First-principles data

In experiments on ScTe (P63/mmc), the volume is 24.71 Å³/atom (293 K, diffraction).
Q: What does DFT (LDA) give for scandium monotelluride (ScTe) (space group Fm-3m, #225)?
A: The volume is 24 Å³/atom.

Q: What does PET-OMAD-S (machine-learned potential) give for N2 Nb1 Ta1 (space group Imm2, #44)?
A: The formation energy is -1.3 eV/atom.

Task: estimate the DFT-PBE result for Cd1 Pb1 S2 (space group R3m, #160) (under 2 GPa pressure).
Answer: lattice constant a 4.175 Å, lattice constant c 46.38 Å, density 5.461 g/cm³, mean distance to the nearest neighbour 2.631 Å, shortest distance from Pb to its first shell of neighbours 2.764 Å and longest distance from Pb to its first shell of neighbours 3.013 Å

Q: What does DFT-PBEsol give for Ga2 In1 N4 Sc1 (space group P3m1, #156)?
A: The lowest optical phonon at the zone centre (negative if imaginary) is 76.20 cm⁻¹.

Task: estimate the PBEsol+D3(BJ) result for Ca1 Cd2 Cl8 Mg1 (space group P2/m, #10) (under +3.38% shear between [010] and [100]) (remark: doubtful).
Answer: hole mass (harmonic mean over directions) 1.561 m_e

Experimentally, NiSi2 (Fm-3m) has a volume of 13.17 Å³/atom (diffraction).
Q: What does DFT-PBEsol give for NiSi2 (space group I4/mmm)?
A: The volume is 13 Å³/atom.

Task: estimate the DFT-PBEsol result for Ba1 Pb1 S2 (space group R-3m, #166).
Answer: mean electron effective mass 0.27 m_e

Q: What does DFT-r2SCAN give for O6 Pb1 Sr2 Zr1 (space group Fm-3m, #225)?
A: The density is 6.439 g/cm³, the mean distance to the nearest neighbour is 2.248 Å, the lattice constant a is 8.376 Å and the mean distance from the Zr site to its 6 nearest neighbours is 2.062 Å.

Task: estimate the DFT-PBE result for As3 P1 S12 Zr2 (space group Pm, #6).
Answer: hole mass (harmonic mean over directions) 0.899 m_e

Q: What does GFN1-xTB (tight binding) give for Ga7PAs5Sb (space group R3m)?
A: The bulk modulus is 58 GPa.

Task: estimate the TASK result for Ge2SSe (space group Pmn21) (+2.4% biaxial strain in the (010) plane) (remark: doubtful).
Answer: hole mass (harmonic mean over directions) 0.943 m_e

Task: estimate the DFT (LDA) result for Br1 I2 Pb1 Rb1 (space group Pmmm, #47) (under 4 GPa pressure).
Answer: theoretical band gap 0.9 eV